Calculated properties

1. CdMnSe2 (Cm, no. 8), +2.25% [001] uniaxial strain: DFT (PBEsol) largest local spin magnetic moment μ_spin 4.146 Bohr magnetons, strain energy 1.645 meV per atom, uniaxial stress σ (positive in tension) 0.944 GPa
2. NaNbS2 (P63/mmc, no. 194), ε_biax = -2.25% in the (0001) plane: GW (G0W0 from PBE) calculated band gap Eg 1.03 eV
3. Mg2Cd2Se3Te (P3m1): SevenNet-0 (machine-learned potential) compression modulus 42 GPa
4. ZrTiO4 (I-4m2, no. 119), ε_biax = -3% in the (001) plane: GW (G0W0 from PBE) calculated band gap Eg 4.27 eV [measured: unstrained ZrTiO4 (alloy, Pbcn): band gap = 3.65 eV (diffuse reflectance at room temperature)]
5. Pb2ZrTiO6 (Pmm2): DFT (PBEsol) (remark: doubtful) hole conductivity effective mass (directional harmonic mean) 0.517 m0
6. SnGeSi2O8 (P3), +0.8% biaxial strain in the (0001) plane: GLLB-SC electron effective mass 0.74 m0
7. Zr2SSe2Te (P3m1, no. 156), +2% [1-100] uniaxial strain: r2SCAN+rVV10 electronic density of states near the Fermi level (within about 0.4 eV) 0.327 states/eV per atom
8. AlB4N5 (R3m, no. 160): DFT (PBEsol) calculated band gap Eg 2.57 eV
9. BiSb3Se3Te3 (R3m, no. 160): SCAN (remark: doubtful: it includes the strain energy of another functional's geometry) ΔHf -0.18 eV/atom
10. AlB4P5 (Cm, no. 8): GFN1-xTB (tight binding) (remark: doubtful) electron effective mass 0.50 m0
11. Cs2ZnBr4 (Pnma, no. 62), +1.5% [010] uniaxial strain: DFT (PBE) hole conductivity effective mass (directional harmonic mean) 1.292 m0, strain energy 0.286 meV per atom, uniaxial stress σ (positive in tension) 0.179 GPa
12. Sn2ZnF6 (Immm, no. 71): GLLB-SC electron effective mass 0.61 m0
13. CuIn5O8 (F-43m, no. 216): DFT (r2SCAN) cell volume per atom 13.4 Å^3/atom
14. In3Al3PAs5 (Cm, no. 8): HSE06@PBE calculated direct band gap 1.512 eV
15. zinc-blende AlP: DFT (PBE) total energy per atom referenced to the wurtzite (B4) structure -4.03 meV per atom
16. Ba3B2N4 (P212121, no. 19), ε_biax = +0.8% in the (001) plane: PET-MAD-S 1.6+D3(BJ) (machine-learned potential) strain energy 0.627 meV per atom, average in-plane stress (tensile positive) 0.664 GPa
17. Al8P7N (R3m, no. 160): MACE-MPA-0 (machine-learned potential) compression modulus 98 GPa
18. rock-salt TiC: DFT (PBE) electronic density of states near the Fermi level (within about 0.2 eV) 0.150 states/eV per atom, Fermi velocity averaged over the Fermi surface 5.707 10⁵ m/s, Voigt–Reuss–Hill shear modulus 181.1 GPa, Young's modulus E in the Hill approximation 439.1 GPa, C11 519.9 GPa, C12 121.2 GPa [measured: shear modulus = 186 GPa (single crystal, 298 K), Young's modulus = 451 GPa (NaCl type, 298 K), C11 = 513 GPa (halite, single crystal), C12 = 110 GPa (single crystal)]
19. Ga3AlP3Sb (P3m1, no. 156), ε_biax = -1.5% in the (10-10) plane: GFN1-xTB (tight binding) strain energy 4.194 meV per atom, average in-plane stress (tensile positive) -2.001 GPa
20. Sr4CaMn5O15 (P2/m, no. 10): DFT (r2SCAN) magnetic moment 0.13 Bohr magnetons per atom
21. CsKMgS2 (P-4m2, no. 115): PET-OMAD-S (machine-learned potential) lowest zone-centre optic mode frequency (negative when imaginary) 43.91 cm⁻¹
22. wurtzite GaAs (P63mc, no. 186), -0.8% [1-100] uniaxial strain: GFN1-xTB (tight binding) strain energy 0.382 meV per atom, uniaxial stress σ (positive in tension) -0.654 GPa
23. SiO2 (P6522, no. 179): DFT (r2SCAN) ΔHf -3.00 eV/atom [measured: SiO2 (alpha quartz, P3121): formation enthalpy = -910.7 kJ/mol (single crystal, 298.15 K)]
24. CaBaO4 (P21/c, no. 14): DFT (PBEsol) compression modulus 82 GPa